MACE-MPA-0 (machine-learned potential) run on Hg2MgSTe2 [#44], -1% uniaxial strain along [100] finished: volume = 32.6 Å³ per atom
PBE run on W2MnNi3Ga2 [#224] finished: volume = 12.9 Å³ per atom
r2SCAN run on ZnGeN2 (zinc germanium nitride) [#160], at 7.5 GPa finished: volume = 11.1 Å³ per atom; vs expt.: ZnGeN2 (Pna21) at ambient pressure: volume = 11.40 Å³/atom (diffraction)
PBE run on ordered Hf0.5Ti0.5O2 [#113], -0.8% biaxial strain in the (110) plane finished: volume = 11.6 Å³ per atom
rSCAN run on 3C-SiC [F-43m] finished: volume = 10.3 Å³ per atom; vs expt.: volume = 10.35 Å³/atom (diffraction)
PET-OMat-S (machine-learned potential) run on TaNbB2 [P21/m], P21/m order with 40% unlike pairs finished: volume = 11.5 Å³ per atom
PBE run on ordered Hg0.8Zn0.2Se [#160], +2% uniaxial strain along [0001] finished: volume = 29.8 Å³ per atom
PW91 run on InBAs2 [#156] finished: volume = 21.0 Å³ per atom